- 2H-WSe2: GFN1-xTB (tight binding) mean electron effective mass 0.56 m_e
- Zr2ScKO6 (Amm2, no. 38), at 4 GPa: DFT (LDA) computed smallest direct gap 3.717 eV
- TlSr (Pm-3m, no. 221): DFT (PBEsol) volume 32.6 Å³/atom; vs experimental value: volume = 32.92 Å³/atom (diffraction)
- W5TaCN5 (P3m1, no. 156): PET-OMAD-S (machine-learned potential) bulk modulus 274 GPa
- SrI2 (Pnma, no. 62), -1.5% uniaxial strain along [100]: PET-MAD-S 1.6 (machine-learned potential) energy relative to the unstrained cell 0.716 meV/atom, uniaxial stress, positive in tension -0.355 GPa
- Ni3PdSi4 (Pm, no. 6), -2% uniaxial strain along [001]: DFT (PBEsol) volume 12.4 Å³/atom
- AuNaC2N2 (R-3, no. 148), +1% biaxial strain in the (0001) plane: DFT (PBEsol) (remark: doubtful) hole mass (harmonic mean over directions) 0.360 m_e
- Fe3RhCo2 (Pmma), +1.6% uniaxial strain along [001]: DFT (PBE) computed band gap 0.00 eV
- Zn2SrN2 (P-3m1, no. 164): GW (G₀W₀@PBE) computed band gap 0.73 eV; vs experimental value: band gap = 1.6 eV (powder)
- Li6CSe (P-6m2): MACE-MPA-0 (machine-learned potential) bulk modulus 41 GPa
- GeSiN2O (P21, no. 4), -2.4% biaxial strain in the (001) plane: DFT (PBEsol) mean electron effective mass 0.43 m_e
- β-NaS: PBE+D3(BJ) volume 21.0 Å³/atom; vs experimental value: NaS (R-3m): volume = 26.23 Å³/atom (diffraction)
- ordered Mg0.5Zn0.5O (I41/amd, no. 141), +0.5% uniaxial strain along [100]: rigid-ion Morse (force field) volume 9.3 Å³/atom
- TlLa3 (Pm-3m, no. 221), -1.2% biaxial strain in the (001) plane: DFT (LDA) density of states within about 0.2 eV of the Fermi level 1.409 states/eV per atom, mean Fermi velocity 2.713 10⁵ m/s
- CdHgGd (P63/mmc, no. 194): MACE-MPA-0 (machine-learned potential) elastic constant C44 26.39 GPa, Poisson's ratio (Hill average) 0.267, longitudinal speed of sound in a polycrystal 3.044 km/s, transverse speed of sound in a polycrystal 1.716 km/s, elastic Debye temperature 194.2 K
- NiFe (C2/m), +3% uniaxial strain along [010]: MEAM (force field) volume 11.7 Å³/atom; vs experimental value: unstrained NiFe (P4/mmm): volume = 11.49 Å³/atom (diffraction)
- AlBiTi2O6 (P4/mmm, no. 123), at 7.5 GPa: DFT (PBEsol) density of states within about 0.2 eV of the Fermi level 0.126 states/eV per atom
- Cd3Ni3Te4 (Pm, no. 6), -1.6% biaxial strain in the (010) plane: r²SCAN+rVV10 density of states within about 0.2 eV of the Fermi level 0.457 states/eV per atom
- Al4GaInN6 (P3m1, no. 156): SevenNet-0 (machine-learned potential) bulk modulus 185 GPa
- β-AlLi (Fd-3m, no. 227): DFT (PBEsol) volume 15.9 Å³/atom
- Ag2Ga (P-62m): DFT (PBE) (remark: doubtful) density of states within about 0.2 eV of the Fermi level 0.296 states/eV per atom
- NiFeO2 (C2/m, no. 12), -0.75% uniaxial strain along [010]: DFT (PBEsol) longest distance from Ni to its first shell of neighbours 2.097 Å, mean transverse strain 0.258 %
- Mn2CuLiO4 (P-1, no. 2), -3.6% biaxial strain in the (001) plane: PET-OMat-S (machine-learned potential) (remark: doubtful: the cells may differ in a second way, such as a distortion that only some of them made, so their differences needn't come from the stated change) energy relative to the unstrained cell 22.98 meV/atom, mean in-plane stress, positive in tension -8.073 GPa
- ordered In0.5Al0.5Sb (Pmn21, no. 31): DFT (PBE) computed band gap 0.16 eV
- Zr5C2N3 (R-3m), +3% biaxial strain in the (0001) plane: DFT (PBEsol) density of states within about 0.2 eV of the Fermi level 0.258 states/eV per atom, energy relative to the unstrained cell 33.67 meV/atom, mean in-plane stress, positive in tension 14.20 GPa
- BVCGe (R3m): DFT (LDA) volume 11.4 Å³/atom
- 2H-ScCuO2 (P63/mmc), +1.6% biaxial strain in the (0001) plane, other dimensions held: DFT (PBE) static dielectric constant 15.6
- GeSiC (Imm2, no. 44), +2% biaxial strain in the (001) plane: GFN1-xTB (tight binding) volume 15.7 Å³/atom
- ZnCdMgO3 (P21, no. 4), +1.5% biaxial strain in the (001) plane: DFT (PBEsol) (remark: doubtful: it relaxed to a cell whose proportions differ from the given one's by over 8%) hole mass (harmonic mean over directions) 0.650 m_e, energy relative to the unstrained cell 1.972 meV/atom, mean in-plane stress, positive in tension 1.493 GPa
- ordered Sc2OsIn0.5Al0.5 (Pmmm, no. 47): PET-OMat-S (machine-learned potential) lowest optical phonon at the zone centre (negative if imaginary) 61.66 cm⁻¹
- VMo3S7Se (P3m1, no. 156), -0.5% biaxial strain in the (0001) plane: rev-vdW-DF2 density of states within about 0.4 eV of the Fermi level 0.185 states/eV per atom, spin polarisation near the Fermi level -14.32 %, largest spin moment on one atom 0.665 μB, energy relative to the unstrained cell 0.789 meV/atom, mean in-plane stress, positive in tension -1.285 GPa
- TaBiCa2O6 (I4/m, no. 87): DFT (LDA) volume 13.5 Å³/atom